Computed values

Q: What does PBE+D3(BJ) give for trigonal PtSnS4 in P3m1 ((0001) in-plane biaxial strain of +0.8%) (remark: without LO-TO splitting)?
A: The highest Γ-point phonon frequency is 346 1/cm.

Q: What does PET-OMat-S (machine-learned potential) give for cubic Pt6FeMn in Fm-3m (remark: not the ground state; without LO-TO splitting)?
A: The highest Γ-point phonon frequency is 205 1/cm.

Q: What does DFT (r2SCAN) give for rock-salt TiC in Fm-3m (remark: without LO-TO splitting)?
A: The highest Γ-point phonon frequency is 510 1/cm.

Task: estimate the MACE-MPA-0+D3(BJ) (machine-learned potential) result for GeSSe in P3m1 (remark: without LO-TO splitting).
Answer: highest Γ-point phonon frequency 323 1/cm

Q: What does MACE-MPA-0 (machine-learned potential) give for tetragonal ScGe2NbO8 in I-4 (remark: without LO-TO splitting)?
A: The highest Γ-point phonon frequency is 744 1/cm.

Q: What does DFT-PBE give for trigonal yttrium oxyselenide (Y2O2Se) in P-3m1 (remark: without LO-TO splitting)?
A: The highest Γ-point phonon frequency is 445 1/cm.

Task: estimate the DFT-PBE result for LiF in Fm-3m (remark: without LO-TO splitting).
Answer: highest Γ-point phonon frequency 276 1/cm
Measurements on it find a highest zone-centre phonon of 305.2 cm⁻¹.

Task: estimate the MACE-MPA-0 (machine-learned potential) result for orthorhombic BiK4PO5 in Amm2 (remark: without LO-TO splitting).
Answer: highest Γ-point phonon frequency 987 1/cm

Q: What does DFT (LDA) give for orthorhombic Nb2Cs2I3Br3 in Amm2 ((001) in-plane biaxial strain of +1%) (remark: without LO-TO splitting)?
A: The highest Γ-point phonon frequency is 294 1/cm.

Q: What does PET-OMat-S (machine-learned potential) give for hexagonal NbEr in P-6m2 (remark: without LO-TO splitting)?
A: The highest Γ-point phonon frequency is 137 1/cm.

Q: What does PET-OMAD-S (machine-learned potential) give for monoclinic Al2GaYN4 in C2/m (remark: without LO-TO splitting)?
A: The highest Γ-point phonon frequency is 698 1/cm.

Q: What does PBE+D4 give for rhombohedral AuTlP2 in R3m (remark: without LO-TO splitting)?
A: The highest Γ-point phonon frequency is 289 1/cm.

Q: What does EAM (force field) give for fluorite-type CuAl2 ((001) in-plane biaxial strain of -3%) (remark: without LO-TO splitting)?
A: The highest Γ-point phonon frequency is 364 1/cm.

Q: What does Stillinger-Weber (force field) give for 4H-zinc sulphide ((0001) in-plane biaxial strain of -1.6%) (remark: without LO-TO splitting)?
A: The highest Γ-point phonon frequency is 481 1/cm.
In experiments on unstrained ZnS (F-43m), the highest zone-centre phonon is 277 cm⁻¹ (Raman scattering at room temperature).

Task: estimate the MACE-MPA-0 (machine-learned potential) result for tetragonal CuRh4Fe5 in P4/m (remark: without LO-TO splitting).
Answer: highest Γ-point phonon frequency 235 1/cm

Q: What does PET-OMat-S+D3(BJ) (machine-learned potential) give for hexagonal GaInSe2 in P6_3mc (remark: without LO-TO splitting)?
A: The highest Γ-point phonon frequency is 261 1/cm.

Q: What does MACE-MPA-0 (machine-learned potential) give for GeSi11 in P3m1 (remark: without LO-TO splitting)?
A: The highest Γ-point phonon frequency is 415 1/cm.

Task: estimate the PBE+D3 result for tetragonal Al2PSb in P-4m2 (uniaxial strain ∥ [100]: -1.2%) (remark: without LO-TO splitting).
Answer: highest Γ-point phonon frequency 388 1/cm

Q: What does PET-OMAD-S (machine-learned potential) give for TlPbI3 in Pm-3m (remark: without LO-TO splitting)?
A: The highest Γ-point phonon frequency is 92 1/cm.

Q: What does DFT-PBE give for InAlSb2 in P3m1 (remark: without LO-TO splitting)?
A: The highest Γ-point phonon frequency is 296 1/cm.

Task: estimate the rev-vdW-DF2 result for trigonal SiGe in P3m1 (at 4 GPa) (remark: without LO-TO splitting).
Answer: highest Γ-point phonon frequency 502 1/cm
As measured, Si0.5Ge0.5 (diamond-type random alloy, Fd-3m) has a highest zone-centre phonon of 490 cm⁻¹ (film, 300 K, Raman scattering).

Q: What does DFT-PBEsol give for tetragonal Cd2SeS in P-4m2 (uniaxial strain ∥ [100]: +1%) (remark: without LO-TO splitting)?
A: The highest Γ-point phonon frequency is 251 1/cm.

Q: What does PET-OMAD-S (machine-learned potential) give for cubic SnZnPt2 in F-43m (remark: without LO-TO splitting)?
A: The highest Γ-point phonon frequency is 163 1/cm.

Task: estimate the SevenNet-0 (machine-learned potential) result for cubic W2MoTa in F-43m (constrained to the TaNbW2 lattice) (remark: without LO-TO splitting).
Answer: highest Γ-point phonon frequency 118 1/cm

Task: estimate the PBE+D3(BJ) result for cubic K8SeS3 in Pm-3m (remark: without LO-TO splitting).
Answer: highest Γ-point phonon frequency 182 1/cm

Q: What does MACE-MPA-0 (machine-learned potential) give for monoclinic GaScO3 in C2/c (remark: without LO-TO splitting)?
A: The highest Γ-point phonon frequency is 742 1/cm.

Q: What does DFT (LDA) give for tetragonal SnGe2S3 in P4/mmm (remark: without LO-TO splitting)?
A: The highest Γ-point phonon frequency is 251 1/cm.

Q: What does PET-OMat-S (machine-learned potential) give for InGa3Sb3As in Cm (remark: without LO-TO splitting)?
A: The highest Γ-point phonon frequency is 227 1/cm.

Task: estimate the DFT (LDA) result for cubic Laves phase PbAu2 (+3.6% equibiaxial strain in (110), other strain components zero) (remark: without LO-TO splitting).
Answer: highest Γ-point phonon frequency 180 1/cm

Task: estimate the SevenNet-l3i5 (machine-learned potential) result for cubic Zn2AgAu in Fm-3m ((001) in-plane biaxial strain of +0.8%) (remark: without LO-TO splitting).
Answer: highest Γ-point phonon frequency 140 1/cm

Q: What does MACE-MPA-0 (machine-learned potential) give for cubic strontium copper tellurate (Sr2CuTeO6) in Fm-3m (remark: without LO-TO splitting)?
A: The highest Γ-point phonon frequency is 656 1/cm.
Experimentally, Sr2CuTeO6 (I4/m) has a highest zone-centre phonon of 750.6 cm⁻¹ (polycrystal, 295 K, Raman).

Task: estimate the SevenNet-0 (machine-learned potential) result for trigonal PtFe2Mn in P3m1 (remark: without LO-TO splitting).
Answer: highest Γ-point phonon frequency 274 1/cm